Calculated properties

According to MACE-MPA-0 (machine-learned potential), NbPt2 (I4/mmm) has a C44 of 92.91 GPa and a νH of 0.409. At the r²SCAN level, CdGa2O4 (Fd-3m, cubic) (constrained to the ZnGa2O4 lattice) shows an average distance from each atom to its closest neighbor of 1.963 Å and an average of the 4 shortest interatomic distances from the Cd site of 2.053 Å. At the vdW-DF2 level, La2RhZnC (P4/mmm) (remark: without LO-TO splitting) shows a highest Γ-point phonon frequency of 609 cm-1. According to r²SCAN, GaB2As3 (P3m1) (on the lattice of GaB2P3) has a density of states within about 0.2 eV of the Fermi energy of 0.057 states/eV per atom. At the HSE level, TaNb2Al (P4/mmm, tetragonal) shows a V/N of 17.3 A^3/atom. According to r²SCAN, LaIrAsO (P4/nmm) has an ab-plane electron-phonon resistivity at 300 K of 41.60 μΩ-cm, a phonon-induced electrical resistivity in the c direction at 300 K of 1031 μΩ-cm, an electron-phonon mass enhancement parameter λ of 0.499 and an electronic mean free path ℓ at 300 K of 4.176 nm. At the GGA-PBEsol level, Fe7Ni (Im-3m, cubic) shows a minimum optical phonon frequency ω_min at the Γ point (imaginary modes negative) of 151.7 cm-1. According to GGA-PBEsol, FeCu2Ga4 (I4/mmm) (-2% biaxial strain in the (100) plane) has a V/N of 13.4 A^3/atom. At the PET-OMat-S (machine-learned potential) level, Ca4GeAs (P4/mmm) shows a minimum optical phonon frequency ω_min at the Γ point (imaginary modes negative) of 76.07 cm-1. At the HISS level, Pt4P3N5 (R3, rhombohedral) shows a calculated band gap Eg of 1.59 eV. According to MACE-MPA-0 (machine-learned potential), CsHSe (P21/m, monoclinic) (remark: doubtful: it relaxed to a cell whose proportions differ from the given one's by over 8%) has a V/N of 32.9 A^3/atom. At the HSE06+D3(BJ) level, ordered MoS1.5Se0.5 (Pm, monoclinic) shows a formation enthalpy of -1.00 eV/atom. According to SevenNet-l3i5+D3(BJ) (machine-learned potential), Ca2CdIBr5 (Cm, monoclinic) has an arithmetic mean of the Voigt and Reuss shear moduli of 7.15 GPa, a Hill-averaged Young's modulus of 18.44 GPa, a maximum zone-centre phonon frequency ω_max of the modelled cell of 219.3 cm-1, an enthalpy of mixing ΔH_mix from the C2/m end members Ca2CdI6 and Ca2CdBr6 of -6.738 meV atom⁻¹ and a νH of 0.289. According to SCAN+rVV10, Sc2Al3AgSe8 (Imm2, orthorhombic) has an electron band mass of 0.18 m0. At the PET-OMat-S (machine-learned potential) level, TaNbPdNi (P4mm, tetragonal) shows a minimum optical phonon frequency ω_min at the Γ point (imaginary modes negative) of 122.2 cm-1. At the GGA-PBEsol level, CdScAsSe (R3m) shows a C13 of 45.36 GPa, a C33 of 76.67 GPa, a C44 of 7.76 GPa, a νH of 0.415, a speed of sound (longitudinal, polycrystalline) of 3.823 km/s and a speed of sound (shear waves, polycrystal) of 1.454 km/s. According to HSE, MgZn6Se7 (R3m, rhombohedral) has a calculated band gap Eg of 2.49 eV. At the HSE level, PdNiAgIn2 (P3m1, trigonal) shows a density of states within about 0.2 eV of the Fermi energy of 0.419 states/eV per atom. At the BEEF-vdW level, NiCuAl2 (P4/mmm, tetragonal) (constrained to the NiPtAl2 lattice) (remark: without LO-TO splitting) shows a highest Γ-point phonon frequency of 302 cm-1. At the vdW-DF-cx level, AuAlSSe (Pm, monoclinic) (constrained to the InAlSSe lattice) shows a density of states within about 0.2 eV of the Fermi energy of 0.513 states/eV per atom. According to HSE06+D3(BJ), CoAsO4 (C2/m, monoclinic) ((100)-plane biaxial strain: -1.2%) has a V/N of 9.9 A^3/atom. According to SevenNet-l3i5 (machine-learned potential), MgZnPbSnSe4 (P2/m, monoclinic) has a minimum optical phonon frequency ω_min at the Γ point (imaginary modes negative) of -47.50 cm-1. Experimentally, unstrained HgTe (F-43m) has a volume of 34.01 Å³/atom (diffraction). According to PET-OMat-S (machine-learned potential), zinc-blende HgTe (under uniaxial strain of +1% in the [111] direction) has a V/N of 37.3 A^3/atom. At the GGA-PBEsol level, MgAg2SiSe4 (I-42m) (-3% uniaxial strain along [001]) shows a calculated minimum direct band gap of 0.702 eV. According to GGA-PBEsol, ScAg2Ga (P4/mmm) has a minimum optical phonon frequency ω_min at the Γ point (imaginary modes negative) of 85.15 cm-1. According to r²SCAN, SrBaNI (P-3m1, trigonal) has a formation enthalpy of -1.36 eV/atom. According to HISS, LaLuNb2O8 (Cm, monoclinic) ((001)-plane biaxial strain: -2%) has a calculated minimum direct band gap of 5.405 eV. According to HSE, Ta2Zr2GeSi (P4mm, tetragonal) (remark: without LO-TO splitting) has a highest Γ-point phonon frequency of 395 cm-1. According to SevenNet-0 (machine-learned potential), Ga3AlAsSb3 (Pmm2, orthorhombic) ((100)-plane biaxial strain: -1.2%) (remark: without LO-TO splitting) has a highest Γ-point phonon frequency of 296 cm-1. At the GGA-PBEsol level, Ba3InO (Pm-3m, cubic) (+3% (001) biaxial strain, out-of-plane dimension fixed) shows a product of resistivity and electron mean free path along the c direction of 16.80 10⁻¹⁶ Ω m² and a mean in-plane stress (negative in compression) of 2.034 GPa. According to DFT-LDA, Zr3Au2In (P4/mmm, tetragonal) has a density of states within about 0.2 eV of the Fermi energy of 0.832 states/eV per atom. At the GGA-PBEsol level, Cs4Cu4TeSe3 (Cm) shows an arithmetic mean of the Voigt and Reuss shear moduli of 5.80 GPa, a Hill-averaged Young's modulus of 15.42 GPa, a maximum zone-centre phonon frequency ω_max of the modelled cell of 331.1 cm-1, an enthalpy of mixing ΔH_mix from the Cmcm end members CsCuSe and CsCuTe of 4.016 meV atom⁻¹, a νH of 0.330 and a speed of sound (longitudinal, polycrystalline) of 2.294 km/s.